First-principles data

When monoclinic Au7Cu5 (C2/m, #12) is calculated with r²SCAN, the density is 15.52 g/cm^3, the E_compound − E_competing phases is 32 meV per atom, the energy of cohesion is 3.64 eV per atom and the total density of states (TDOS) at EF is 0.27 per eV per atom. We ran r2SCAN+rVV10 on a neutral vacancy on the Te sublattice (VTe) in tetragonal SbTe3 (P4/mmm, #123) (Te-rich) and found that its energy of formation is -0.02 eV. We ran r2SCAN+rVV10 on white tin (Sn) and found that its V/N is 27.1 Å³/atom. In the lab, it shows a volume of 27.06 Å³/atom (298 K, diffraction). When Fe5Ni (Cmmm) is calculated with r²SCAN, the formation energy E_f of the most favorable swap defect between two different elements is 0.02 eV. We ran r2SCAN+rVV10 on orthorhombic Sr3As4 (Fdd2, #43) and found that its density is 4.72 g/cm^3, its E_compound − E_competing phases is -12 meV per atom and its energy of cohesion is 3.74 eV per atom. When monoclinic NdSb3Se6 (P2_1/m, #11) is calculated with r2SCAN+rVV10, the K0 is 32 GPa. We ran RPBE on cubic Bi13O20 (301) (I23, #197) (remark: relaxed again to a volume 10% larger than its try's) and found that its OH adsorption energy (RPBE) is 0.87 eV, its OOH adsorption energy (RPBE) is 4.07 eV and its RPBE adsorption energy difference (OH minus OOH) is -3.193 eV. When orthorhombic NbTe5 (Cmcm, #63) is calculated with optB86b-vdW, the formation energy is -0.21 eV per atom. We ran r2SCAN+rVV10 on orthorhombic GaZnAgSe3 (100) (C222_1, #20) and found that its γ_surf is 0.56 J/m^2. When Hg6Si2O7 (C2/m) is calculated with r²SCAN, the electronic part of the relative permittivity at the r²SCAN level is 5.27. When α-Gd2Si2O7 is calculated with r2SCAN+U ΔSCF, scaled to measurement, the predicted lowest Ce³⁺ 4f → 5d excitation energy is 3.64 eV. We ran rev-vdW-DF2 on BiInSe3 (Cmc21) and found that its V/N is 28.1 Å³/atom. We ran r²SCAN on hexagonal Laves phase Ru2Y and found that its V/N is 17.6 Å³/atom. When monoclinic SnZnAg2SeS3 (Cm, #8) is calculated with HSE, the calculated electronic band gap is 1.13 eV. We ran r²SCAN on tetragonal TlPd5As (112) (P4/mmm, #123) and found that its molecular H2S adsorption energy (DFT, r2SCAN) is -0.87 eV. We ran r²SCAN on Ba2Sn (Pnma) and found that its V/N is 44.4 Å³/atom. We ran r²SCAN on tetragonal Ni9CrGe2 (P4/mmm, #123) and found that its V/N is 11.0 Å³/atom. We ran r2SCAN+rVV10 on trigonal TaSeS (P3m1, #156) and found that its net spin moment is 0.00 μB/atom. When orthorhombic ordered CdSe0.2S0.8 (Cmc2_1, #36) is calculated with HSE, the calculated lowest direct bandgap is 2.04 eV. We ran r²SCAN on a dilute Au dopant in orthorhombic IrB2 (Pmmn, #59) and found that its dissolution energy of gold is 2.86 eV, its enthalpy of solution of Au at saturation is 2.86 eV and its change in supercell volume due to one Au atom is 3.7 Å3. When monoclinic AlPd2Ca2 (C2/c, #15) is calculated with LDA, the formation energy is -0.80 eV per atom. When rhombohedral NdSI (R-3m, #166) is calculated with r2SCAN+rVV10, the formation energy is -2.09 eV per atom. When an interstitial Cl atom (Cl(i)) in monoclinic ordered Ta0.5Nb0.5O2 (C2/m, #12) is calculated with the study of a defect (r2SCAN, against HSE06's band edges), the ΔHf of the defect at EF = E_VBM + Eg/2 in its most favorable growth limit is 0.57 eV and the energy to form the interstitial from its elemental reservoir at a mid-gap Fermi level is -1.38 eV. When an interstitial H atom (H(i)) in tetragonal ordered Ba0.25Sr0.75TiO3 (I4mm, #107) is calculated with a hydrogen-like model (on r2SCAN's band mass) (remark: a hydrogen-like estimate), the donor depth below Ec is 0.00 eV and the deepest defect energy level (above the VBM or below the CBM, whichever is closer) is 0.00 eV. We ran r²SCAN on orthorhombic Ti2PbO6 (Pbcn, #60) and found that its electronic part of the relative permittivity at the r²SCAN level is 6.62. We ran r²SCAN on NbNi3 (Pmmn) and found that its shear modulus is 84 GPa and its elastic modulus is 225 GPa. When Mg2InN (P63/mmc) is calculated with r2SCAN, harmonic, the min ω_opt(Γ) (r2SCAN, < 0 if imaginary) is 25 cm⁻¹, the r2SCAN maximum zone-center phonon frequency without the nonanalytic correction is 500 cm⁻¹, the r2SCAN minimum phonon frequency ω_min over cell-doubling modes (< 0 if imaginary) is 12 cm⁻¹, the r2SCAN most negative phonon frequency (0 if no imaginary modes) is 0 cm⁻¹, the highest phonon frequency calculated with r2SCAN is 624 cm⁻¹ and the mean phonon wavenumber at the r²SCAN level is 280 cm⁻¹. We ran r2SCAN+rVV10 on the (11-20) surface of CdAlSbSe (R3m) and found that its VBM depth below vacuum is 5.37 eV. We ran r²SCAN on trigonal Bi2La3S (10-13) (P-3m1, #164) and found that its work function φ is 2.97 eV. We ran RPBE on tetragonal Ga8CoSm2 (001) (P4/mmm, #123) and found that its non-dissociative N2 adsorption energy with the RPBE functional is -0.17 eV. When scheelite-type ZrGeO4 is calculated with a search for surface states (r2SCAN), the calculated intrusion of empty surface bands into the bulk gap is 0.00 eV, the calculated in-gap extent of occupied surface states above the bulk VBM is 0.11 eV and the calculated part of the energy gap Eg taken up by surface states is 0.11 eV. We ran r²SCAN on orthorhombic ordered TiGe0.5Si1.5 (C222_1, #20) and found that its average energy of a set of vacancies is 2.19 eV.